{"formula": "HfMoN2", "sg": "P-6m2, hexagonal", "case": "in the HfNbN2 lattice", "xc": "WC", "density of states within about 0.2 eV of the Fermi level [states/eV per atom]": 0.654, "mean Fermi velocity [10⁵ m/s]": 2.964}
{"formula": "rocksalt HfN", "sg": "Fm-3m, cubic", "case": "at 3 gigapascals", "xc": "PBEsol", "density of states within about 0.2 eV of the Fermi level [states/eV per atom]": 0.299, "mean Fermi velocity [10⁵ m/s]": 11.05, "Drude plasma energy (mean over directions) [eV]": 9.390, "resistivity times mean free path, ρλ (mean over directions) [10⁻¹⁶ Ω m²]": 6.462, "experiment": "HfN (Fm-3m): plasma energy = 7.3 eV (film, 295 K, Drude-Lorentz fit to published optical spectra)"}
{"formula": "SrZn2Sb2", "sg": "P-3m1, trigonal", "xc": "PBEsol", "remark": "doubtful", "density of states within about 0.2 eV of the Fermi level [states/eV per atom]": 0.041}
{"formula": "Ru2CuNi", "sg": "P3m1, trigonal", "xc": "r²SCAN", "density of states within about 0.2 eV of the Fermi level [states/eV per atom]": 1.035, "mean Fermi velocity [10⁵ m/s]": 3.258, "Drude plasma energy (mean over directions) [eV]": 5.583, "Drude plasma energy (in the basal plane) [eV]": 5.842, "Drude plasma energy (along c) [eV]": 5.026, "resistivity times mean free path, ρλ (mean over directions) [10⁻¹⁶ Ω m²]": 7.290}
{"formula": "ZrTaN2", "sg": "P-6m2, hexagonal", "xc": "PBEsol", "density of states within about 0.2 eV of the Fermi level [states/eV per atom]": 0.361, "mean Fermi velocity [10⁵ m/s]": 4.617, "shear modulus (Hill average) [GPa]": 174.3, "Young's modulus (Hill average) [GPa]": 440.2, "elastic constant C11 [GPa]": 563.2, "elastic constant C12 [GPa]": 187.5}
{"formula": "HfNb2C", "sg": "P63/mmc, hexagonal", "xc": "PBE", "density of states within about 0.2 eV of the Fermi level [states/eV per atom]": 1.000}
{"formula": "gamma-CuTi-type ZrAg", "case": "at 9 gigapascals", "xc": "PBEsol", "density of states within about 0.2 eV of the Fermi level [states/eV per atom]": 0.528, "mean Fermi velocity [10⁵ m/s]": 5.265, "Drude plasma energy (mean over directions) [eV]": 4.858, "Drude plasma energy (in the basal plane) [eV]": 4.974, "Drude plasma energy (along c) [eV]": 4.616, "resistivity times mean free path, ρλ (mean over directions) [10⁻¹⁶ Ω m²]": 12.01}
{"formula": "Ti2InC", "sg": "P63/mmc, hexagonal", "case": "at 10 gigapascals", "xc": "PBEsol", "density of states within about 0.2 eV of the Fermi level [states/eV per atom]": 0.295}
{"formula": "Zr2TaHfN4", "sg": "P-6m2, hexagonal", "xc": "r²SCAN", "density of states within about 0.2 eV of the Fermi level [states/eV per atom]": 0.354, "shear modulus (Hill average) [GPa]": 168.6, "Young's modulus (Hill average) [GPa]": 422.4, "elastic constant C11 [GPa]": 548.0, "elastic constant C12 [GPa]": 156.2, "elastic constant C13 [GPa]": 147.7}
{"formula": "InPd", "sg": "P-6m2, hexagonal", "case": "in the LiPd lattice", "xc": "r²SCAN", "density of states within about 0.2 eV of the Fermi level [states/eV per atom]": 0.229, "mean Fermi velocity [10⁵ m/s]": 10.78, "Drude plasma energy (mean over directions) [eV]": 7.644, "Drude plasma energy (in the basal plane) [eV]": 6.537, "Drude plasma energy (along c) [eV]": 9.477, "resistivity times mean free path, ρλ (mean over directions) [10⁻¹⁶ Ω m²]": 10.37}
{"formula": "LiCd2P2", "sg": "I4/mmm, tetragonal", "xc": "LDA", "density of states within about 0.2 eV of the Fermi level [states/eV per atom]": 0.385}
{"formula": "Ga2NP", "sg": "P3m1, trigonal", "xc": "LDA", "density of states within about 0.2 eV of the Fermi level [states/eV per atom]": 0.085}